Simulation summary

crystal & space group & case & theory & remark & result & measured \\
\hline
AsP3 & R3m, No. 160 & neutral V(P) center (site 3 of 3), 64-atom host supercell & r²SCAN+D3(BJ) & - & DOS near EF (about ±0.4 eV) 0.138 states/eV per atom & - \\
Ca2Pd3AuGa4 & P-4m2, No. 115 & neutral V(Pd) center (4-fold site), 30-atom host supercell & r2SCAN & - & mean outward relaxation of the nearest neighbours around the defect -0.103 Å; largest host-atom relaxation distance 0.160 Å & - \\
(0 1 0)-oriented BaCu2Ga5 surface & Immm, No. 71 & slab thickness = 17.7 Å & r²SCAN+SOC & doubtful: it includes the strain energy of another functional's geometry & surface energy 0.92 J m⁻² & - \\
CuInSnSe4 & Imma, No. 74 & - & HSE06 & - & calculated band gap Eg 0.68 eV & CuInSnSe4 (tetragonal): band gap = 0.71 eV \\
B1 CeSb & - & - & PBEsol+SOC & - & DOS near EF (about ±0.2 eV) 4.656 states/eV per atom; highest spin moment of any atom 0.636 Bohr magnetons; maximum absolute site-resolved orbital moment m_orb 0.731 Bohr magnetons & ordered moment = 2 μB (magnetically ordered phases, for Ce, quoted from earlier experiments) \\
(0 1 0)-oriented ZrNb2C3 surface & Immm, No. 71 & slab thickness = 9.0 Å & optB88-vdW & - & WF 3.83 eV & - \\
4H-SnS2 & P6_3mc, No. 186 & Se(Sn) center, x_Se = 25% & HSE06+D3 & - & calculated largest energy gap near the Fermi level 1.134 eV; calculated E_LUMO − E_HOMO 1.134 eV & undoped SnS2 (4-layer polytype, P63mc): band gap = 2.22 eV (optical absorption) \\
MgScSe2 & P-3m1, No. 164 & - & r²SCAN+D3(BJ) & - & DOS near EF (about ±0.4 eV) 0.342 states/eV per atom & - \\